Calculated properties

r²SCAN run on cadmium copper silicide (CdCuSi) (space group No. 194) finished: N(E) within ~0.2 eV of E_F = 0.363 states/eV per atom, Drude plasma energy ħω_p averaged over directions = 8.325 eV, ħω_p,ab = 7.696 eV, Drude plasma energy ħω_p along the c axis = 9.458 eV, orientationally averaged ρλ figure of merit = 7.991 10⁻¹⁶ Ω m², (ρλ)_ab = 9.233 10⁻¹⁶ Ω m²
WC run on L12 NaPb3 finished: N(E) within ~0.2 eV of E_F = 0.505 states/eV per atom
LDA run on ε-TiH2 (space group No. 139) finished: N(E) within ~0.2 eV of E_F = 0.372 states/eV per atom, modulus of rigidity (Hill average) = 27.21 GPa, VRH-averaged elastic modulus E = 77.25 GPa, second-order elastic constant C11 = 250.6 GPa, second-order elastic constant C12 = 117.2 GPa, second-order elastic constant C13 = 134.8 GPa
LDA run on L21 ScPd2Al finished: N(E) within ~0.2 eV of E_F = 0.468 states/eV per atom, average v_F = 6.326 10⁵ m/s
PBE run on Ni-Cu-In compound Ni3CuIn2 (space group No. 187), constrained to the Ni3AgIn2 lattice finished: N(E) within ~0.2 eV of E_F = 0.594 states/eV per atom
LDA run on Heusler LiIrGa2, at a pressure of 9 GPa finished: N(E) within ~0.2 eV of E_F = 0.347 states/eV per atom, average v_F = 8.696 10⁵ m/s
LDA run on L12 YIn3 finished: N(E) within ~0.2 eV of E_F = 0.437 states/eV per atom, average v_F = 7.428 10⁵ m/s
r²SCAN run on Li-Pd compound LiPd (space group No. 187) finished: N(E) within ~0.2 eV of E_F = 0.281 states/eV per atom, average v_F = 8.111 10⁵ m/s, Drude plasma energy ħω_p averaged over directions = 6.261 eV, ħω_p,ab = 7.265 eV, Drude plasma energy ħω_p along the c axis = 3.469 eV, orientationally averaged ρλ figure of merit = 12.27 10⁻¹⁶ Ω m²
vdW-DF-cx run on Si5Sn (space group No. 155) finished: N(E) within ~0.2 eV of E_F = 0.438 states/eV per atom
r²SCAN run on La-Al compound LaAl3 (space group No. 194) (remark: doubtful) finished: N(E) within ~0.2 eV of E_F = 0.482 states/eV per atom
PW91 run on Ti2Cd (space group I4/mmm), +1.6% biaxial strain in the (001) plane finished: N(E) within ~0.2 eV of E_F = 0.701 states/eV per atom, average v_F = 2.635 10⁵ m/s
PBE+SOC run on lutetium copper silicide (LuCu2Si2) (space group No. 139) finished: N(E) within ~0.2 eV of E_F = 0.200 states/eV per atom
MS2 run on bcc Ag (remark: doubtful) finished: N(E) within ~0.2 eV of E_F = 0.277 states/eV per atom
PBEsol run on NiAs-type ScTe, +1.2% [0001] uniaxial strain finished: N(E) within ~0.2 eV of E_F = 0.796 states/eV per atom, average v_F = 3.389 10⁵ m/s, Drude plasma energy ħω_p averaged over directions = 3.258 eV, ħω_p,ab = 2.999 eV, Drude plasma energy ħω_p along the c axis = 3.723 eV, orientationally averaged ρλ figure of merit = 16.88 10⁻¹⁶ Ω m²
vdW-DF2 run on Hf2AlNbN4 (space group I-4m2) finished: N(E) within ~0.2 eV of E_F = 0.234 states/eV per atom
PW91 run on indium gold palladium antimonide (InAuPdSb) (space group No. 156), constrained to the InAuCuSb lattice finished: N(E) within ~0.2 eV of E_F = 0.439 states/eV per atom, average v_F = 7.349 10⁵ m/s
optB88-vdW run on Y-Ag-Sn compound YAg2Sn (space group No. 225) finished: N(E) within ~0.2 eV of E_F = 0.352 states/eV per atom, average v_F = 8.347 10⁵ m/s
PBEsol run on ruthenium aluminum nitride (RuAlN2) (space group No. 115) finished: N(E) within ~0.2 eV of E_F = 0.650 states/eV per atom, average v_F = 2.548 10⁵ m/s, spin polarization near E_F = -57.96 %, modulus of rigidity (Hill average) = 71.83 GPa, VRH-averaged elastic modulus E = 195.0 GPa, second-order elastic constant C11 = 313.5 GPa
r²SCAN run on W-Nb compound W3Nb2 (space group No. 166), constrained to the W3Mo2 lattice finished: N(E) within ~0.2 eV of E_F = 0.430 states/eV per atom, Drude plasma energy ħω_p averaged over directions = 7.204 eV, ħω_p,ab = 7.276 eV, Drude plasma energy ħω_p along the c axis = 7.056 eV, orientationally averaged ρλ figure of merit = 8.220 10⁻¹⁶ Ω m², (ρλ)_ab = 8.288 10⁻¹⁶ Ω m²
LDA run on Ti2TaC2N (space group No. 164), constrained to the Hf2TaC2N lattice finished: N(E) within ~0.2 eV of E_F = 0.390 states/eV per atom
PBEsol run on β-brass (CuZn) (space group Pm-3m) finished: N(E) within ~0.2 eV of E_F = 0.245 states/eV per atom, average v_F = 13.48 10⁵ m/s, Drude plasma energy ħω_p averaged over directions = 9.717 eV, orientationally averaged ρλ figure of merit = 7.087 10⁻¹⁶ Ω m²
WC run on L12 ScAl3, +0.8% (111) biaxial strain finished: N(E) within ~0.2 eV of E_F = 0.334 states/eV per atom, average v_F = 7.041 10⁵ m/s
PBEsol run on niobium ruthenium carbide (Nb2RuC) (space group No. 194) finished: N(E) within ~0.2 eV of E_F = 0.620 states/eV per atom, modulus of rigidity (Hill average) = 86.15 GPa, VRH-averaged elastic modulus E = 232.5 GPa, second-order elastic constant C11 = 390.6 GPa, second-order elastic constant C12 = 202.3 GPa, second-order elastic constant C13 = 166.3 GPa
revPBE run on alpha-Ti (space group P63/mmc), at 12 GPa finished: N(E) within ~0.2 eV of E_F = 0.959 states/eV per atom, Drude plasma energy ħω_p averaged over directions = 4.227 eV, ħω_p,ab = 4.160 eV, Drude plasma energy ħω_p along the c axis = 4.359 eV, orientationally averaged ρλ figure of merit = 10.75 10⁻¹⁶ Ω m², (ρλ)_ab = 11.93 10⁻¹⁶ Ω m²; vs experiment: Ti (P63/mmc) at ambient pressure: plasma energy 2.52 eV (Drude fit by eye to infrared optical constants)
PBE run on hcp Re (space group No. 194), -1.2% (0001) biaxial strain finished: N(E) within ~0.2 eV of E_F = 0.766 states/eV per atom, average v_F = 5.352 10⁵ m/s, strain energy = 10.10 meV/atom, mean in-plane stress σ_∥ (positive = tensile) = -9.421 GPa
PBE run on β-MoB2 (space group No. 166) finished: N(E) within ~0.2 eV of E_F = 0.311 states/eV per atom
AM05 run on cadmium iridium silicide (CdIrSi3) (space group No. 107) finished: N(E) within ~0.2 eV of E_F = 0.382 states/eV per atom
PW91 run on MgCu2 (space group Fd-3m) finished: N(E) within ~0.2 eV of E_F = 0.407 states/eV per atom
PBE run on 3R-CaSi2 (space group No. 166), +2.4% [11-20] uniaxial strain finished: N(E) within ~0.2 eV of E_F = 0.232 states/eV per atom, average v_F = 4.196 10⁵ m/s, Drude plasma energy ħω_p averaged over directions = 2.466 eV, orientationally averaged ρλ figure of merit = 41.16 10⁻¹⁶ Ω m²
PBEsol run on fcc Ir (space group No. 225) finished: N(E) within ~0.2 eV of E_F = 0.909 states/eV per atom, average v_F = 7.951 10⁵ m/s, modulus of rigidity (Hill average) = 242.3 GPa, VRH-averaged elastic modulus E = 601.5 GPa, second-order elastic constant C11 = 643.3 GPa, second-order elastic constant C12 = 258.6 GPa; vs experiment: shear modulus 208 GPa (293 K), Young's modulus 530 GPa, C11 580 GPa (single crystal, 300 K), C12 242 GPa (single crystal, 300 K)
r2SCAN+SOC run on Ir-Cu-Al compound IrCuAl2 (space group No. 123) finished: N(E) within ~0.2 eV of E_F = 0.252 states/eV per atom, average v_F = 6.969 10⁵ m/s
LDA run on rubidium oxide (RbO2) (space group No. 139) finished: N(E) within ~0.2 eV of E_F = 1.681 states/eV per atom, average v_F = 1.249 10⁵ m/s, second-order elastic constant C11 = 49.74 GPa, second-order elastic constant C12 = 43.39 GPa, second-order elastic constant C13 = 5.04 GPa, second-order elastic constant C33 = 122.9 GPa